DFT results

ZrWO2 [P-6, no. 174] (at 8 GPa) was studied in MACE-MPA-0 (machine-learned potential), where its atomic volume equals 12.0 Å³ per atom. Within Stillinger-Weber (force field), Cd7HgSe6Te2 [Amm2, no. 38] (remark: without LO-TO splitting) is found to have a highest optical phonon frequency at Γ of 249 cm⁻¹. Within r2SCAN, MnAg [Pm-3m, no. 221] (remark: not the ground state) is found to have a net magnetization of 2.16 Bohr magnetons per atom. CuFeCl4 [Cmmm] was studied in PET-OMat-S (machine-learned potential), where its atomic volume equals 22.3 Å³ per atom. Ag [R-3m, no. 166] (at 2 GPa) was studied in WC, where its electronic density of states near the Fermi level (within about 0.2 eV) equals 0.281 states/eV per atom and its average electron speed at the Fermi level equals 12.93 10⁵ m/s. Within HSEsol, SrSnF4 [P21] is found to have a calculated lowest direct bandgap of 4.732 eV. Cd3Zn3S4Se2 [P3m1, no. 156] (-1% biaxial strain in the (0001) plane) was studied in Stillinger-Weber (force field), where its strain energy per atom equals 2.028 meV/atom and its mean in-plane stress σ∥ (positive = tensile) equals -1.413 GPa. 1T-HfSe2 [P-3m1, no. 164] was studied in MACE-MPA-0+D3(BJ) (machine-learned potential), where its atomic volume equals 23.9 Å³ per atom. Within PW91, PbSn [R-3m, no. 166] (+3% biaxial strain in the (10-10) plane, other dimensions held) is found to have an electronic density of states near the Fermi level (within about 0.2 eV) of 0.575 states/eV per atom and an average electron speed at the Fermi level of 11.91 10⁵ m/s. Within CHGNet 0.3.0 (machine-learned potential), Na3As [P6_3/mmc, no. 194] is found to have an atomic volume of 25.6 Å³ per atom. In experiments on it, the volume is 25.17 Å³/atom (diffraction). A 2D sheet of ZrSnSe4 (-1.2% biaxial strain in its plane) was studied in PET-OMat-S (machine-learned potential), where its strain energy per atom equals 2.663 meV/atom and its average in-plane stress (tensile positive) equals -0.850 N/m. Within r2SCAN, Cu8SbAs3 [Amm2, no. 38] (+0.5% biaxial strain in the (010) plane) is found to have a distance from Cu to its farthest first-shell neighbor of 2.774 angstrom and a strain perpendicular to the (010) plane of -0.526 %. Zn2SSe [P3m1] (+2% biaxial strain in the (0001) plane) was studied in Stillinger-Weber (force field), where its strain energy per atom equals 6.955 meV/atom and its mean in-plane stress σ∥ (positive = tensile) equals 2.576 GPa. Within LDA, ZnAg3 [Pm-3m, no. 221] is found to have an electronic density of states near the Fermi level (within about 0.2 eV) of 0.253 states/eV per atom and an average electron speed at the Fermi level of 12.18 10⁵ m/s. Pd2MnNiO4 [C2/m] (on the lattice of Pd2CoNiO4) was studied in r2SCAN, where its net magnetization equals 0.61 Bohr magnetons per atom. Cd4Te3Se [P-43m] (+1.8% shear strain between [001] and [110]) was studied in PET-OMAD-S (machine-learned potential), where its strain energy per atom equals 0.631 meV/atom and its τ_shear equals 0.343 GPa.